Compound & Symmetry & Case & Theory & Remark & Result & experiment \\
\hline
Sn$_2$Te$_3$ & R-3m & - & rVV10 & - & electronic density of states near the Fermi level (within about 0.2 eV) 0.505 states/eV per atom & - \\
MnNiF6 & R-3 & - & r2SCAN meta-GGA & - & softest optical mode frequency at q = 0 (negative if unstable) 142.7 cm⁻¹ & - \\
Cu$_3$In$_2$ & P-3m1 & - & DFT (PBEsol) & - & electronic density of states near the Fermi level (within about 0.2 eV) 0.242 states/eV per atom & - \\
NaAg$_3$HfTe$_4$ & P-43m & +2.4% [001] uniaxial strain & PBEsol0 & - & calculated VBM–CBM gap 2.90 eV & - \\
Sc6S2OSe6 & Imm2 & -1.2% biaxial strain in the (001) plane & r2SCAN meta-GGA & - & strain-induced change in total energy 0.841 meV atom⁻¹; mean biaxial stress (tension positive) -0.347 GPa & - \\
BiO2 & C2/c & +3% biaxial strain in the (100) plane, other dimensions held & r2SCAN meta-GGA & doubtful: two programs disagree under PBEsol & strain-induced change in total energy 15.64 meV atom⁻¹ & - \\
Cd$_6$Zn & R-3 & - & DFT (PBEsol) & - & D$_{calc}$ 8.608 g cm⁻³; average nearest-neighbor distance 2.882 angstrom; unit-cell parameter a 7.691 angstrom; c lattice constant 8.360 angstrom; mean distance between the zinc site and the 12 closest atoms 3.045 angstrom & - \\
ordered Mg$_{0.5}$Cd$_{0.25}$Zn$_{0.25}$S & Cm & under 6 GPa pressure & DFT (PBEsol) & - & atomic volume 20.4 A^3/atom & - \\
OsGaO$_4$ & P2$_1$/c & -0.5% (100) biaxial strain & r2SCAN meta-GGA & - & atomic volume 10.4 A^3/atom & - \\
Ne & Fm-3m & - & HSE06+D3 & - & conduction-band effective mass 0.77 m0 & Ne (solid, Fm-3m): electron mass 0.5 m_e (from Wannier series of methyl iodide impurity, impurity absorption spectra) \\
KAlSiO$_4$ & I-4 & -1.5% (001) biaxial strain & DFT (PBEsol) & - & optical absorption threshold at 10 per micron 6.674 eV; R at 589 nm 5.200 %; n(589 nm) 1.591; k (589 nm) 0.000; n(193 nm) 1.901; k (193 nm) 0.110 & unstrained KAlSiO4 (kalsilite, P63): refractive index 1.542 (at 589 nm) \\
HgSc4P4Te & R3m & - & r2SCAN meta-GGA & - & ΔE$_f$ -1.08 eV per atom & - \\
LuRuZn$_4$ & F-43m & - & rVV10 & - & Voigt–Reuss–Hill shear modulus 62.59 GPa; VRH Young's modulus 159.0 GPa; elastic stiffness coefficient c$_{11}$ 196.7 GPa; elastic stiffness coefficient c$_{12}$ 74.64 GPa; elastic stiffness coefficient c$_{44}$ 63.67 GPa; Poisson's ratio (Voigt–Reuss–Hill average) 0.270 & - \\
ordered Sc$_3$Te$_{0.5}$Se$_{0.5}$ & Amm2 & (001)-plane biaxial strain: +3%, cell clamped out of plane & rMS-RPBEl & doubtful: the average over energy may be far from the value at the Fermi level itself, and can even change the other way & electronic density of states near the Fermi level (within about 0.2 eV) 1.167 states/eV per atom & - \\
HgTe & Pnma & - & rev-vdW-DF2 & - & Voigt–Reuss–Hill shear modulus 8.11 GPa; VRH Young's modulus 21.53 GPa; Poisson's ratio (Voigt–Reuss–Hill average) 0.327; longitudinal wave velocity of the polycrystalline aggregate 1.965 km s⁻¹; polycrystalline transverse sound velocity 0.996 km s⁻¹; θ$_D$ from the mean sound velocity 103.3 K & HgTe (F-43m): shear modulus 14.7 GPa, Young's modulus 39.4 GPa (290 K, Hill average from single-crystal stiffnesses), Poisson's ratio 0.344 (isotropic average of measured elastic constants), longitudinal speed of sound 2.76 km/s (298 K), Debye temperature 138 K \\
BaNiO2 & Cmcm & +2.4% biaxial strain in the (100) plane, other dimensions held & r2SCAN50 & - & calculated VBM–CBM gap 6.74 eV & - \\
Ca2Zn2GeSn & P-6m2 & - & SG4 & - & atomic volume 22.2 A^3/atom & - \\
Nb3Co4Ge4 & Immm & - & DFT (PBEsol) & - & atomic volume 13.6 A^3/atom & - \\
TaW$_3$Se$_6$Te$_2$ & P-6m2 & - & PET-OMat-S (machine-learned potential) & doubtful: it includes the strain energy of another functional's geometry & ΔE$_f$ -0.44 eV per atom & - \\
ordered In$_{0.875}$Ga$_{0.125}$Sb$_{0.625}$As$_{0.375}$ & P3m1 & under 2 GPa pressure & r2SCAN meta-GGA & - & atomic volume 30.8 A^3/atom & - \\
Mg$_2$ZnGeO$_4$ & C2/m & - & MS2 & doubtful: it includes the strain energy of another functional's geometry & ΔE$_f$ -1.79 eV per atom & - \\
M-type LuTaO4 & C2/c & +1% biaxial strain in the (001) plane, other dimensions held & SOGGA11 & - & hole eff. mass (directional harmonic avg.) 2.027 m0 & - \\
SrTi$_3$O$_7$ & P2$_1$/m & -2% [100] uniaxial strain & GLLB-SC & - & calculated minimum direct band gap 4.604 eV & - \\
AuZn$_5$ & P2$_1$/m & -2.25% (010) biaxial strain & r2SCAN meta-GGA & - & atomic volume 14.7 A^3/atom & - \\